Formula, Symmetry, System, measured, Functional, Remark, Result
Na8SeS3, Pm-3m, -, -, LDA, -, theoretical minimum vertical band gap 2.068 eV
ScBi2FeO6, R3, (0001) plane strained biaxially by +3%, -, mBJ, -, hole effective mass mh* harmonically averaged over directions 2.029 mₑ; maximum local spin moment 4.114 Bohr magnetons
PbCdSeTe, R3m, -, -, PET-OMat-S (machine-learned potential), -, volume per atom 29.3 Å3/atom
In2PAs, P-4m2, -, -, PBEsol, without LO-TO splitting, top zone-centre optical mode 295 cm-1
KFeSe2, C2/c, (001) plane strained biaxially by +1.5%, -, LDA, -, magnetization M 0.00 μ_B/atom
ZrGeO4, P-421m, -, -, MACE-MPA-0+D3(BJ) (machine-learned potential), -, Voigt–Reuss–Hill shear modulus 92.12 GPa; Young's modulus E in the Hill approximation 237.9 GPa; elastic tensor component C11 242.0 GPa; elastic tensor component C12 164.8 GPa; elastic tensor component C13 132.4 GPa; elastic tensor component C33 382.3 GPa
Mo2SbS2, P21/m, -1% biaxial strain in the (001) plane, unstrained Mo2SbS2 (P21/m): volume 18.68 Å³/atom (diffraction), CHGNet 0.3.0 (machine-learned potential), -, volume per atom 19.2 Å3/atom
Ta2NbC3, P-6m2, -3% [0001] uniaxial strain, -, PBEsol, "doubtful: the k-mesh, or the interpolation on it, may be too coarse", ΔE vs. the undeformed cell 25.42 meV per atom; uniaxial normal stress (compression negative) -23.11 GPa